Simulation summary

Within PBE, ordered In0.4Ga0.6P in #5 is found to have a bulk modulus B of 69 GPa.
Within r²SCAN, NbNiSi in #129 is found to have an electronic density of states near the Fermi level (within about 0.4 eV) of 0.675 states/eV per atom.
HfZrN2 in P4/mmm was studied in LAK, where its atomic volume equals 12.1 Å^3/atom.
Within HSE06@PBE, AlB7N8 in #35 is found to have a calculated bandgap energy of 5.34 eV.
B3PAs2 in #44 ((100) plane strained biaxially by +1.6%) was studied in r²SCAN, where its lowest q = 0 optical phonon frequency ν_opt (minus sign if imaginary) equals 189.7 cm-1.
A two-dimensional (2D) nanosheet of WS2 was studied in PBEsol, where its electron work function equals 5.58 eV.
Within HSE06, KCoF3 in #123 (under 1.5 GPa pressure) is found to have a largest on-site spin moment of 2.772 μB. Experiment gives KCoF3 (P4/mmm) at ambient pressure an ordered moment of 3.33 μB (powder, for Co, neutron diffraction).
Within WC, CsAlO2 in #227 (remark: doubtful) is found to have a hole effective mass (harmonic mean over directions) of 1.671 m_e.
ordered Sn0.5Ge0.25Si0.25O2 in #6 ((001) plane strained biaxially by +1.5%) was studied in PBE, where its atomic volume equals 10.8 Å^3/atom.
FeRh2O4 in #141 was studied in r²SCAN, where its largest on-site spin moment equals 3.600 μB.
Within LDA, TiNbS3Se in #156 is found to have an electronic density of states near the Fermi level (within about 0.2 eV) of 0.517 states/eV per atom.
A two-dimensional (2D) nanosheet of Bi2Te2Se (-0.8% in-plane biaxial strain) was studied in PBEsol+D3(BJ), where its average electron effective mass equals 0.09 m_e.
AgRu in #187 was studied in PBEsol, where its atomic volume equals 14.9 Å^3/atom.
ordered W0.5Mo0.5S0.25Se1.75 in #156 (ε_biax = -1.5% in the (0001) plane, all other strains zero) was studied in PBE0@PBE, where its calculated bandgap energy equals 1.74 eV.
Mg2Mn2N in #123 was studied in AM05, where its electronic density of states near the Fermi level (within about 0.4 eV) equals 0.738 states/eV per atom and its largest on-site spin moment equals 3.893 μB.
Within PET-MAD-S 1.6 (machine-learned potential), TaVSe5 in #6 (remark: without LO-TO splitting) is found to have a highest Γ-point phonon frequency of 434 cm-1.
InCuPtSn in #216 was studied in SevenNet-l3i5 (machine-learned potential) (remark: without LO-TO splitting), where its highest Γ-point phonon frequency equals 128 cm-1.
Within PW91, CaNb2O6 in #136 ((001) plane strained biaxially by -2.4%) is found to have a hole effective mass (harmonic mean over directions) of 2.278 m_e.
Within LDA, TiMoGe2 in P-6m2 (+1.6% biaxial strain in the (0001) plane) is found to have an electronic density of states near the Fermi level (within about 0.2 eV) of 0.637 states/eV per atom, an average electron speed at the Fermi level of 3.519 10⁵ m/s, a strain energy of 4.045 meV/atom and an average in-plane stress (tensile positive) of 2.322 GPa.
Within r²SCAN, WNbTe4 in #187 is found to have a calculated bandgap energy of 0.00 eV.
Within EAM (force field), Fe3Co2Ni in P4/mmm is found to have an atomic volume of 11.4 Å^3/atom.
ordered Ba0.5Sr0.5NbO3 in #123 (at the lattice parameters of BaSrRu2O6) was studied in PBE (remark: doubtful), where its electronic density of states near the Fermi level (within about 0.2 eV) equals 0.242 states/eV per atom.
FeSb2 in #140 was studied in PBEsol, where its atomic volume equals 18.6 Å^3/atom. Experiment gives FeSb2 (Pnnm) a volume of 20.32 Å³/atom (diffraction).
HfNbCN in #123 (at the lattice parameters of TiNbCN) was studied in PET-OMAD-S (machine-learned potential), where its G_VRH equals 196.2 GPa, its E_VRH equals 505.9 GPa, its elastic stiffness constant C11 equals 657.5 GPa, its elastic stiffness constant C12 equals 396.1 GPa, its elastic stiffness constant C13 equals 149.1 GPa and its elastic stiffness constant C33 equals 893.2 GPa.